First-principles data

Calculations on Sc2InAlN4 (P4mm) with PET-OMat-S (machine-learned potential) yield a formation enthalpy of -1.1 eV/atom.
Calculations on DyVO4 (dysprosium vanadate) (I4_1/amd, #141) with optB86b-vdW+U yield a net spin moment of 0.8 μB per atom.
With PBEsol, we obtain for Ta6Nb (R-3, #148) a frequency of the lowest Γ-point optical mode (negative values denote imaginary frequencies) of 85.42 cm^-1.
Calculations on SrLuPt2Ga2 (P-3m1, #164) with SOGGA yield an average DOS within approximately ±0.2 eV of the Fermi level of 0.524 states/eV per atom.
With HSE06, we obtain for Y6WO12 (R-3, #148) a calculated band gap Eg of 4.6 eV.
With LDA, we obtain for BN (boron nitride) (P-6m2, #187) (at 3 GPa) an average volume per atom of 8 Å3/atom. As measured, BN (F-43m) at ambient pressure has a volume of 5.91 Å³/atom (diffraction).
Calculations on LiZnAsO4 (I-4) with AFQMC yield a cohesive energy per atom of 4.243 eV/atom.
Calculations on Al2B6N5P3 (P3m1, #156) with LDA yield a calculated band gap Eg of 0.2 eV.
With r2SCAN, we obtain for Ti2GeN (P63/mmc) an average volume per atom of 13 Å3/atom.
With PET-MAD-S 1.6 (machine-learned potential), we obtain for TiTaMoRu3 (P3m1) a formation enthalpy of -0.3 eV/atom.
Calculations on ZrTeSe4 (C2/m, #12) with optB88-vdW yield a formation enthalpy of -0.7 eV/atom.
With PBEsol, we obtain for Hf3ZrCN3 (Pm-3m, #221) (remark: without LO-TO splitting) a maximum zone-center phonon frequency (no LO-TO splitting) of 573 cm^-1.
With PBEsol, we obtain for TaSi2 (tantalum disilicide) (P4/nmm, #129) a ρ0λ along c of 25.39 10⁻¹⁶ Ω m².
Calculations on Y2AuO2 (I4/mmm, #139) with r2SCAN yield an average volume per atom of 18 Å3/atom.
Calculations on Co2Ir2Sb4TeSe3 (P1, #1) with MS2 (remark: doubtful: it includes the strain energy of another functional's geometry) yield a formation enthalpy of -0.4 eV/atom.
With r2SCAN, we obtain for NaAuCdSiS2Se2 (P1, #1) an average volume per atom of 25 Å3/atom.
With r2SCAN, we obtain for NbW3 (P4/mmm, #123) an ab-plane electron-phonon resistivity at 300 K of 4.065 μΩ cm, a phonon-limited resistivity along the c axis at 300 K of 4.170 μΩ cm, a λ of 0.199 and an electron MFP at 300 K of 24.13 nm.
With LDA, we obtain for Sr2Sn4Te5S (C2/m, #12) (remark: doubtful: the cell and its end members may not have kept one structure) a mixing energy relative to SrSn2Te3 and SrSn2S3 in the Immm structure of 14.81 meV atom⁻¹.
Calculations on KRbTlI3 (C2/c, #15) with HSE06 (remark: doubtful: it includes the strain energy of another functional's geometry) yield a mixing energy relative to K2TlI3 and Rb2TlI3 in the Immm structure of 1.061 meV atom⁻¹.
Calculations on K2Pb2Se3 (C2/m, #12) with BLYP (remark: doubtful) yield a mh* (harmonic average over directions) of 0.969 mₑ.
With HSE06, we obtain for Zn6SeSTe4 (I222, #23) an average volume per atom of 24 Å3/atom.
Calculations on Ba2YAu5S6 (C2/m) with r2SCAN (remark: doubtful) yield a mh* (harmonic average over directions) of 0.557 mₑ.
Calculations on BaBiAsO6 (P312, #149) (on the lattice of SrBiAsO6) with PBEsol (remark: without LO-TO splitting) yield a maximum zone-center phonon frequency (no LO-TO splitting) of 677 cm^-1.
Calculations on Zn3HgS2Se2 (R3m, #160) with r2SCAN yield a crystal density of 5.663 g/cm^3, a mean nearest-neighbour (NN) spacing of 2.414 Å, a lattice parameter a of 3.993 Å, a lattice constant c of 39.42 Å and an average Zn-site bond length (4 nearest neighbors) of 2.427 Å.
With LC-ωPBE, we obtain for SrCaHf2N4 (P4mm, #99) (+0.8% biaxial strain in the (001) plane) a calculated band gap Eg of 7.7 eV.
With PET-OMat-S (machine-learned potential), we obtain for AgMnO2 (C2/m, #12) (-1% biaxial strain in the (100) plane) (remark: not the ground state) a frequency of the lowest Γ-point optical mode (negative values denote imaginary frequencies) of 77.68 cm^-1.
With r2SCAN, we obtain for Ca2MgCo2 (Immm, #71) (on the lattice of Ca2MgRh2) (remark: doubtful) a frequency of the lowest Γ-point optical mode (negative values denote imaginary frequencies) of -121.0 cm^-1.
Calculations on Pt7Al (Fm-3m) (on the lattice of Ir7Al) with PBEsol (remark: doubtful) yield an average DOS within approximately ±0.2 eV of the Fermi level of 0.967 states/eV per atom.
Calculations on MgCd2Te3 (Cmc21) (-2.25% uniaxial strain along [001]) with r2SCAN+D3(BJ) yield a strain energy of 2.846 meV atom⁻¹ and a uniaxial stress (tension positive) of -1.165 GPa.
With BEEF-vdW, we obtain for FrCsTiCl6 (F-43m, #216) a Hill shear modulus of 4.58 GPa, a Hill-averaged Young's modulus of 11.93 GPa, a max. Γ phonon freq. (computed cell) of 302.7 cm^-1, a mixing energy relative to Fr2TiCl6 and Cs2TiCl6 in the Fm-3m structure of 0.638 meV atom⁻¹, a VRH Poisson's ratio of 0.303 and a polycrystalline longitudinal sound velocity of 2.203 km s⁻¹.
With r2SCAN, we obtain for Sn7C (Pmm2, #25) an average DOS within approximately ±0.2 eV of the Fermi level of 0.148 states/eV per atom.
Calculations on TaNbWRu (P4mm, #99) with PBEsol yield a bulk resistivity at room temperature of 15 μΩ cm.